First-principles data

Task: estimate the hybrid DFT (HSE06) result for Rb2TeO2F4 (I4/m) (-2.25% uniaxial strain along [100]).
Answer: theoretical minimum direct energy gap 5.385 eV, median of the optical transition energies 14.97 eV, strain-induced change in total energy 0.642 meV per atom and axial stress under uniaxial loading (tensile positive) -0.323 GPa

Q: What does HSE03 give for Ca₃SiO (Imma, #74) (-3% biaxial strain in the (010) plane)?
A: The theoretical minimum direct energy gap is 0.155 eV.
Experiment gives unstrained Ca3SiO (Imma) a band gap of 0.87 eV (powder, diffuse reflectance).

Task: estimate the DFT (LDA) result for Cd₄Hf₃SnO₁₂ (P-1, #2) (+3% uniaxial strain along [001]).
Answer: theoretical minimum direct energy gap 1.998 eV

Q: What does DFT (LDA) give for ordered W₀.₅Mo₀.₅Te₂ (Amm2, #38)?
A: The theoretical minimum direct energy gap is 1.035 eV.

Task: estimate the HLE17 result for C₁₂H₁₂N₂Po₂ (P-1, #2).
Answer: theoretical minimum direct energy gap 1.241 eV

Task: estimate the DFT (PBEsol) result for Ga₄AlSb₂As₃ (Imm2, #44).
Answer: theoretical minimum direct energy gap 0.199 eV

Q: What does DD-RSH-CAM give for C₁₀H₁₄O₄Pt (P-1, #2) (-0.8% biaxial strain in the (001) plane)?
A: The theoretical minimum direct energy gap is 5.636 eV.

Task: estimate the hybrid DFT (HSE06) result for K2InH5 (P4/mmm).
Answer: theoretical minimum direct energy gap 2.484 eV

Q: What does HSE06+D3(BJ) give for LaH2Br (R-3m)?
A: The theoretical minimum direct energy gap is 3.539 eV and the directionally averaged hole effective mass (harmonic mean) is 0.459 mₑ.

Q: What does DFT (PBEsol) give for SrYAgSe3 (Cmcm)?
A: The theoretical minimum direct energy gap is 1.502 eV.

Q: What does DFT (r2SCAN) give for Sc₄Tl₄Te₇Se (R3m, #160)?
A: The theoretical minimum direct energy gap is 0.594 eV.

Task: estimate the HSE06+D3(BJ) result for C₅FeO₅ (C2/c, #15) (at 4.5 GPa).
Answer: theoretical minimum direct energy gap 4.716 eV

Q: What does DFT (r2SCAN) give for Ga3Al2As4Sb (Cm) (on the lattice of Ga3Al2P4Sb)?
A: The theoretical minimum direct energy gap is 1.504 eV.

Task: estimate the HSE06@PBE result for HfGeSi₂O₈ (P3, #143).
Answer: theoretical minimum direct energy gap 6.468 eV

Task: estimate the PBEsol+D3 result for N (P6₃/mmc, #194) (-2% biaxial strain in the (0001) plane).
Answer: theoretical minimum direct energy gap 7.006 eV
In experiments on N2 (Pa-3), the optical gap is 8.5 eV (film, 6 K, VUV absorption).

Task: estimate the PBEsol+D3(BJ) result for C₁₀H₆Cl₂N₂S₂ (P-1, #2).
Answer: theoretical minimum direct energy gap 2.079 eV